Computed values

| crystal | symmetry | case | functional | remark | result | measured |
|---|---|---|---|---|---|---|
| trigonal Hf2N2O | P-3m1, no. 164 | - | TPSS | - | harmonic average of the effective mass of holes over crystal directions 0.306 m₀ | - |
| rhombohedral lanthanum gallium aluminum oxide LaGa5Al2O12 | R3, no. 146 | - | MACE-MPA-0 (machine-learned potential) | - | minimum optical phonon frequency ω_min at the Γ point (imaginary modes negative) 97.78 1/cm | - |
| orthorhombic CuInAsCl | I212121, no. 24 | - | DFT-PBEsol | doubtful | DOS within ~0.2 eV of E_F 0.019 states/eV per atom | - |
| rhombohedral cadmium bismuth tantalum oxide Cd2BiTaO6 | R-3, no. 148 | -3% (0001) biaxial strain | DFT-PBE | - | mean atomic volume 14 Å^3/atom | - |
| niobium iron antimonide half-Heusler | - | - | DFT-PBEsol | without LO-TO splitting | highest Γ-point phonon frequency 270 1/cm | - |
| tetragonal CsInClBr | P4mm, no. 99 | - | MACE-MPA-0 (machine-learned potential) | - | minimum optical phonon frequency ω_min at the Γ point (imaginary modes negative) -46.00 1/cm | - |
| tetragonal CsRb3I2Br2 | I4/mmm, no. 139 | - | DFT-PBE | - | bulk modulus B 10 GPa | - |
| rhombohedral molybdenum zirconium titanium nitride Mo2Zr2TiN5 | R-3m, no. 166 | - | WC | - | mean atomic volume 11 Å^3/atom | - |
| wurtzite cadmium(II) telluride | P63mc, no. 186 | - | Stillinger-Weber (force field) | - | mean atomic volume 34 Å^3/atom | CdTe (F-43m): volume 34.01 Å³/atom (diffraction) |
| cupric sulfide | - | isolated sheet, at the lattice parameters of FeS | DFT-PBE | - | DOS within ~0.2 eV of E_F 0.997 states/eV per atom | - |
| InGaO3 | R-3 | - | DFT-PBEsol | - | mean atomic volume 11 Å^3/atom | InGaO3 (P63/mmc): volume 11.42 Å³/atom (diffraction) |
| Bi3SbS3Te3 | - | sheet, +1% biaxial strain in its plane | PBE+D3 | doubtful | ionisation energy 5.6 eV | - |
| cubic mercurous oxide | Pn-3m, no. 224 | - | DFT-PBEsol | - | mean atomic volume 23 Å^3/atom | - |
| orthorhombic intermetallic MnFe2Pt4Ni5 | Pmm2, no. 25 | - | PET-OMat-S (machine-learned potential) | - | minimum optical phonon frequency ω_min at the Γ point (imaginary modes negative) 75.80 1/cm | - |
| CdMgSSe | Cm | - | DFT-PBE | - | harmonic average of the effective mass of holes over crystal directions 0.519 m₀ | - |
| β-cobalt monoaluminide | - | under 9 GPa | MEAM (force field) | - | mean atomic volume 11 Å^3/atom | - |
| orthorhombic titanium tungsten oxide TiWO5 | Pmn21, no. 31 | - | DFT-PBEsol | - | lattice parameter a 3.789 Å; b-axis length 3.860 Å; lattice constant c 12.53 Å; D_calc 5.647 g/cm³; avg. NN distance r_NN 1.810 Å; distance from titanium to the closest atom in its first coordination shell 1.697 Å | - |
| Ga6SbPTe4 | C2/m | - | DFT-PBE | - | DOS within ~0.4 eV of E_F 0.364 states/eV per atom | - |
| tetragonal hafnium titanium nitride HfTiN2 | P4/mmm, no. 123 | - | DFT-PBE | - | lattice parameter a 3.126 Å; lattice constant c 13.21 Å; D_calc 9.817 g/cm³; avg. NN distance r_NN 2.133 Å; distance from nitrogen to the closest atom in its first coordination shell 2.041 Å; d_max from N to its first coordination shell 2.342 Å | - |
| trigonal Pb2CGe | P3m1, no. 156 | - | DFT-r2SCAN | doubtful: it includes the strain energy of another functional's geometry | heat of formation 1.0 eV/atom | - |
| NaLiS2 | P63/mmc | - | DFT-PBE | - | minimum optical phonon frequency ω_min at the Γ point (imaginary modes negative) -54.08 1/cm | - |
| hexagonal tungsten molybdenum selenide WMoSe4 | P-6m2, no. 187 | sheared by +3.6% between the [1-100] and [11-20] axes | PBE+D3(BJ) | - | E(ε) − E(0) 6.165 meV/atom; tangential stress 2.767 GPa | - |
| hexagonal titanium germanide Ti5Ge3 | P63/mcm, no. 193 | -2% (0001) biaxial strain | MACE-MPA-0 (machine-learned potential) | - | E(ε) − E(0) 14.22 meV/atom; mean in-plane stress σ_∥ (positive = tensile) -7.248 GPa | - |
| rhombohedral hafnium zirconium titanium nitride Hf2Zr2TiN5 | R-3m, no. 166 | +1% (0001) biaxial strain | DFT-PBE | - | mean atomic volume 12 Å^3/atom | - |
| RuPdAl2 | P4/mmm | - | DFT-r2SCAN | doubtful: it includes the strain energy of another functional's geometry | heat of formation -0.9 eV/atom | - |
| orthorhombic intermetallic WMo | Pmm2, no. 25 | - | DFT-PBEsol | - | DOS within ~0.2 eV of E_F 0.545 states/eV per atom | - |
| monoclinic gallium scandium indium nitride Ga2ScIn3N6 | C2, no. 5 | - | DFT-r2SCAN | - | average of the 6 shortest interatomic distances from the Ga site 2.197 Å | - |
| tetragonal intermetallic Fe5Co4Ni | P4/mmm, no. 123 | - | MACE-MPA-0 (machine-learned potential) | - | isotropic shear modulus μ (Hill approximation) 92.60 GPa; VRH-averaged elastic modulus E 240.4 GPa; single-crystal elastic constant C11 269.9 GPa; single-crystal elastic constant C12 166.1 GPa; single-crystal elastic constant C13 163.7 GPa; single-crystal elastic constant C33 259.1 GPa | - |
| tetragonal niobium monophosphide | I41md, no. 109 | +1% (001) biaxial strain | DFT-PBE | without LO-TO splitting | highest Γ-point phonon frequency 380 1/cm | unstrained NbP (non-centrosymmetric body-centred tetragonal (NbAs type), I41md): highest zone-centre phonon 389.2 cm⁻¹ (single crystal, 300 K, polarized micro-Raman) |
| orthorhombic intermetallic KEuPd5Ag5 | Cmm2, no. 35 | - | PET-OMat-S (machine-learned potential) | without LO-TO splitting | highest Γ-point phonon frequency 225 1/cm | - |
| tetragonal zinc dichloride | P42/nmc, no. 137 | - | PBE0 | - | calculated smallest valence-to-conduction band gap at the same k-point 6.085 eV | - |
| tetragonal niobium selenide Nb2Se5 | I4/mmm, no. 139 | under 2 GPa | GFN1-xTB (tight binding) | doubtful: it relaxed to a cell whose proportions differ from the given one's by over 8% | mean atomic volume 36 Å^3/atom | - |